Calculated properties

Calculations on Mn11Si5 in #38 with r2SCAN meta-GGA yield a volume per atom of 13 Å³/atom. With r2SCAN+rVV10, we obtain for Ba4GeTe2 in #122 a volume per atom of 39 Å³/atom. Calculations on B8Hf5Sn2 in #187 with r2SCAN meta-GGA yield a volume per atom of 13 Å³/atom. With HSE06 hybrid DFT, we obtain for CuLi11Mo6O24 in #1 a volume per atom of 14 Å³/atom. Calculations on keutschite (AgAsCu2S4) with HSE06 hybrid DFT yield a volume per atom of 20 Å³/atom. Calculations on Na7Mg8CdOF23 in Pm with r2SCAN+rVV10 yield a volume per atom of 11 Å³/atom. Calculations on H3N3Sc4 in #164 with r2SCAN meta-GGA yield a volume per atom of 10 Å³/atom. Calculations on Mg4N24OP12Zn4 in #160 with r2SCAN+rVV10 yield a volume per atom of 12 Å³/atom. Calculations on CsHHf20Te8 in #6 (no spin) with r2SCAN+rVV10 yield a volume per atom of 28 Å³/atom. With DFT-LDA, we obtain for BeMg15O16 in #216 a volume per atom of 9 Å³/atom. With r2SCAN meta-GGA, we obtain for HfO6Ti2 in #70 a volume per atom of 12 Å³/atom. Calculations on NaIn2AlF6 in Fm-3m with r2SCAN meta-GGA yield a volume per atom of 14 Å³/atom. Calculations on Cd8Mn4Ni9 in #83 with r2SCAN meta-GGA yield a volume per atom of 16 Å³/atom. As measured, UPtGe (Imm2) has a volume of 19.49 Å³/atom (diffraction). With r2SCAN meta-GGA, we obtain for UPtGe in R3m a volume per atom of 23 Å³/atom. With r2SCAN+rVV10, we obtain for CaGeAs in P4/nmm a volume per atom of 24 Å³/atom. In experiments on Cd2ClP3 (Cc), the volume is 22.13 Å³/atom (diffraction). With r2SCAN+rVV10, we obtain for Cd2ClP3 in #15 a volume per atom of 22 Å³/atom. With r2SCAN+rVV10, we obtain for Ba2PdZn in #160 a volume per atom of 37 Å³/atom. Calculations on CsGaO2 in #122 with r2SCAN+rVV10 yield a volume per atom of 18 Å³/atom. With r2SCAN+U, we obtain for Tl4Ca8FeTiNb10O39 in P1 a volume per atom of 14 Å³/atom. Calculations on BaOs2P2 in #139 with r2SCAN meta-GGA yield a volume per atom of 20 Å³/atom. Calculations on Ca2BiI in C2/c with r2SCAN meta-GGA yield a volume per atom of 35 Å³/atom. With DFT (PBEsol), we obtain for Ag6N5Ta12 in #12 a volume per atom of 15 Å³/atom. Calculations on SrFeO4 in I41/amd with HSE06 hybrid DFT yield a volume per atom of 15 Å³/atom. Calculations on MnTi4O10 in I41/a with r2SCAN meta-GGA yield a volume per atom of 11 Å³/atom.